Computed values

compound	space group	case	method	remark	result	observed
monoclinic molybdenum tungsten selenide (Mo3WSe12)	Cm	-	r²SCAN	doubtful: it includes the strain energy of another functional's geometry	E_f -0.17 eV/atom	-
tetragonal palladium nickel platinum germanide (Pd2NiPtGe2)	P-4m2	at the lattice parameters of Pd2CoNiGe2	SG4	-	DOS near E_F (about ±0.2 eV) 0.174 states/eV per atom	-
triclinic K2H4CoS2O10	P-1	-	PET-OMat-S (machine-learned potential)	-	V/N 12.3 A^3/atom	-
tetragonal Pd-Ag compound Pd8Ag	I4/mmm	biaxial ε_∥ = +3.6%, (001) plane	SevenNet-l3i5 (machine-learned potential)	-	V/N 16.0 A^3/atom	-
tetragonal Ru-Co compound Ru3Co2	I4/mmm	uniaxial strain ε = +2.4% along [001]	HSE	-	calculated E_g 0.00 eV	-
monoclinic scandium titanium carbide (Sc2TiC2)	C2/m	-	AM05	doubtful: it includes the strain energy of another functional's geometry	E_f -0.51 eV/atom	-
triclinic C23H12F3NO6S4	P-1	2 GPa	r²SCAN+D3(BJ)	-	V/N 9.9 A^3/atom	C23H12F3NO6S4 (P-1) at ambient pressure: volume = 12.19 Å³/atom (300 K, diffraction)
tetragonal K2VFCl4	P4/mmm	-	DFT-LDA	-	calculated E_g 0.00 eV	-